Simulation summary

- Zn₃HgSTe₃ (P3m1, trigonal), (112̄0) slab, slab thickness = 10.6 Å: BEEF-vdW calculated min. direct gap 1.125 eV
- Sn₄Ge₄Se₅Te₃ (Pm, monoclinic), sheet, 2-layer: hybrid DFT (HSE06) (remark: doubtful: the cells may differ in a second way, such as a distortion that only some of them made, so their differences needn't come from the stated change) calculated min. direct gap 0.636 eV
- KIrS2 (R-3m), (11-20) surface, 9.3 Å film: hybrid DFT (HSE06) calculated min. direct gap 1.329 eV
- AgMgCl₃ (P3̄1m, trigonal): hybrid DFT (HSE06) calculated min. direct gap 4.718 eV
- SnMgO₂ (Pmm2, orthorhombic): rVV10 calculated min. direct gap 1.859 eV
- NbSe₂Cl₂ (P1̄, triclinic), sheet, 2-layer: TASK calculated min. direct gap 1.600 eV
- PbCO2Cl (C2/m), (110) surface, 4.1 Å film: DFT (r2SCAN) calculated min. direct gap 3.900 eV
- Mg₆SSe₅ (C2/m, monoclinic), (010) slab, slab thickness = 17.2 Å: DFT-PBEsol calculated min. direct gap 1.136 eV
- PbS₂ (Pnnm, orthorhombic), (100) slab, slab thickness = 10.8 Å: MS2 calculated min. direct gap 0.787 eV
- MgCdS2 (Pmc21), (010) surface, 14.1 Å film: HISS calculated min. direct gap 3.782 eV
- ZnNa₂PH (P2₁/m, monoclinic), (010) slab, slab thickness = 9.9 Å: vdW-DF3-opt1 calculated min. direct gap 1.661 eV
- BiCuCa (F4̄3m, cubic), (110) slab, slab thickness = 4.7 Å: hybrid DFT (HSE06) calculated min. direct gap 0.269 eV
- BeK₄P₂ (R3̄m, rhombohedral), (112̄0) slab, slab thickness = 8.3 Å: HSEsol calculated min. direct gap 0.815 eV
- ZnLiPO₄ (I4̄, tetragonal): hybrid DFT (HSE06) calculated min. direct gap 7.060 eV
- ceria (CeO₂), (110) slab, slab thickness = 9.5 Å: hybrid DFT (HSE06) calculated min. direct gap 3.279 eV; vs observed: bulk CeO2 (fluorite, Fm-3m): smallest direct gap = 3.37 eV (powder, diffuse reflectance)
- HgK₂Te₂ (C2/m, monoclinic): HISS calculated min. direct gap 2.783 eV
- PbHfSr₂O₆ (P2₁/c, monoclinic), (010) slab, slab thickness = 11.8 Å: DFT (r2SCAN) calculated min. direct gap 2.184 eV
- Na2CdGeO4 (I-4), (100) surface, 12.8 Å film: DFT-PBEsol calculated min. direct gap 1.618 eV
- BaH₂TeO₂F₄ (Pmn2₁, orthorhombic), (100) slab, slab thickness = 12.3 Å: hybrid DFT (HSE06) calculated min. direct gap 6.411 eV; vs observed: bulk BaH2TeO2F4 (Pmn21): optical gap = 5.9 eV
- NbK₃Se₂Te₂ (Fmm2, orthorhombic), (110) slab, slab thickness = 16.2 Å: DFT-PBEsol calculated min. direct gap 1.360 eV
- Al₃GaInP₅ (Imm2, orthorhombic): optPBE-vdW calculated min. direct gap 1.658 eV
- CdHg4S2Se3 (Imm2), (100) surface, 4.3 Å film: hybrid DFT (HSE06) calculated min. direct gap 2.032 eV
- Ra2GeO4 (I4/mmm), (001) surface, 13.3 Å film: HSE12s calculated min. direct gap 3.220 eV
- IrTiO₄, (110) film, ~9 Å thick ({100} of the parent tetragonal lattice): HSE12s (remark: doubtful) calculated min. direct gap 0.350 eV